Simulation summary

At the DFT-PBEsol level, AlTiCN (P4/mmm) (fixed VTiCN cell) shows a density of states within about 0.2 eV of the Fermi level of 0.060 states/eV per atom.
According to DFT-PBEsol, NbW (Cmmm) (+1.5% uniaxial strain along [010]) (remark: without LO-TO splitting) has a highest zone-center phonon frequency of 237 cm⁻¹.
At the GW (G₀W₀@PBE) level, ZrSiO4 (Cmmm) shows a calculated smallest direct gap of 3.215 eV.
According to DFT-PBE, MnP-type palladium monogermanide (Pnma) has a lattice constant a of 5.876 Å, a lattice constant b of 3.558 Å, a lattice constant c of 6.347 Å, a density of 8.963 g/cm³, a mean distance to the nearest neighbour of 2.522 Å and a shortest distance from Pd to its first shell of neighbours of 2.522 Å. As measured, it has a = 5.782, b = 3.481, c = 6.259 Å (diffraction, on the paper's own axes).
At the DFT-PBEsol level, LaPdFeGe₂ (F222) shows a net magnetic moment of 0.00 μB per atom.
According to DFT-PBE, TiWO₅ (Pmm2) (ε_[010] = -1.6%, uniaxial) has a volume of 13.4 Å³ per atom.
According to RPBE, Sr₂TiSnO₆ (P4mm) has a calculated band gap of 3.16 eV.
At the DFT (r2SCAN) level, La₂Sb (I4/mmm) ((001) in-plane biaxial strain of +1.6%, no out-of-plane cell relaxation) shows a density of states within about 0.2 eV of the Fermi level of 1.224 states/eV per atom.
According to DFT-PBE, Cr2CoGa (Fm-3m) (remark: doubtful) has a net magnetic moment of 1.44 μB per atom.
At the WC level, TlPbI₃ (thallium lead triiodide) (Pm3̄m) shows a calculated band gap of 1.25 eV. In experiments on TlPbI3 (Cmcm), the band gap is 2.23 eV (powder, 295 K, diffuse reflectance).
According to DFT (LDA), TiSi2O6 (C222) has a volume of 15.2 Å³ per atom.
According to PET-OMat-S (machine-learned potential), LaAlO₃ (lanthanum aluminum oxide) (I4/mcm) has an energy relative to the Imma structure of 0.63 meV/atom.
At the DFT-PBEsol level, CsAg₃S₂ (C2/m) (remark: without LO-TO splitting) shows a highest zone-center phonon frequency of 279 cm⁻¹.
At the DFT-PBEsol level, NbTa3 (P2/m) shows a density of states within about 0.2 eV of the Fermi level of 1.320 states/eV per atom, a mean Fermi velocity of 4.465 10⁵ m/s, a Drude plasma energy (mean over directions) of 7.931 eV and a resistivity times mean free path, ρλ (mean over directions) of 4.758 10⁻¹⁶ Ω m².
At the SevenNet-0 (machine-learned potential) level, HfGeO₄ (hafnium germanate) (Cmmm) (-1% (001) biaxial strain) shows an energy relative to the unstrained cell of 2.558 meV/atom and a mean in-plane stress, positive in tension of -3.701 GPa.
According to DFT (r2SCAN), IrAgCuIn (Pmmm) (-1.5% biaxial strain in the (001) plane) has a lattice constant a of 3.776 Å, a lattice constant b of 3.877 Å, a lattice constant c of 4.233 Å, a density of 12.82 g/cm³, a mean distance to the nearest neighbour of 2.706 Å and a shortest distance from Ir to its first shell of neighbours of 2.706 Å.
At the DFT-PBEsol level, ZrGeO₄ (zirconium orthogermanate) (Cmmm) (external pressure of 6 GPa) shows a lattice constant a of 6.475 Å, a lattice constant b of 6.609 Å, a lattice constant c of 3.041 Å, a density of 5.813 g/cm³, a mean distance to the nearest neighbour of 1.924 Å and a shortest distance from Zr to its first shell of neighbours of 2.047 Å.
According to PET-OMat-S (machine-learned potential), CsRbCd2F6 (Fm-3m) has a volume of 18.6 Å³ per atom.
At the PET-OMAD-S (machine-learned potential) level, VW₃Si₄ (Pmm2) shows a lowest optical phonon at the zone centre (negative if imaginary) of 86.12 cm⁻¹.
At the CHGNet 0.3.0 (machine-learned potential) level, α-ThSi2-type strontium disilicide (ε_[001] = -1.2%, uniaxial) shows an energy relative to the unstrained cell of 0.447 meV/atom and a uniaxial stress, positive in tension of -0.417 GPa.
According to PET-OMat-S+D3(BJ) (machine-learned potential), WMo3S8 (Imm2) (-0.75% uniaxial strain along [100]) has a volume of 17.4 Å³ per atom.
According to HSE06@PBE, LiLu4AlSe8 (F-43m) (+1.2% biaxial strain in the (110) plane) has a calculated band gap of 1.40 eV.
At the vdW-DF-cx level, Sr₂RuSnO₆ (P4/mmm) (external pressure of 8 GPa) (remark: not the ground state; doubtful) shows a net magnetic moment of 0.03 μB per atom.
At the DFT (r2SCAN) level, N-melilite La₂Si₃N₄O₃ shows a mean electron effective mass of 1.06 electron masses.
According to DFT-PBE, KTlCl₂ (P3̄m1) (fixed KTlBr₂ cell) (remark: doubtful) has a hole mass (harmonic mean over directions) of 1.545 m_e.
According to r2SCAN+rVV10, Mo₆CoAg (Pm3̄) has a net magnetic moment of 0.30 μB per atom.
According to DFT-PBEsol, TlInSeTe (Ima2) (-2% (010) biaxial strain) has a calculated smallest direct gap of 0.189 eV.
At the optB88-vdW level, NbWMo (Fmm2) shows a density of states within about 0.2 eV of the Fermi level of 0.503 states/eV per atom and a mean Fermi velocity of 8.113 10⁵ m/s.
According to DFT (r2SCAN), Sr2ZrTiO6 (Amm2) has a calculated band gap of 3.32 eV.
According to PBE+D3, Ag₂In (Pmm2) ((100) in-plane biaxial strain of +2.4%, no out-of-plane cell relaxation) (remark: doubtful) has an energy relative to the unstrained cell of 11.06 meV/atom.
At the PET-OMat-S (machine-learned potential) level, ScSn₃Si₄ (Pm3̄m) (-0.75% (001) biaxial strain) shows a volume of 21.9 Å³ per atom.
According to DFT-PBE, Ba2ZrTiO6 (P4/mmm) (+2% biaxial strain in the (001) plane) has a strain normal to the (001) plane of -1.187 %.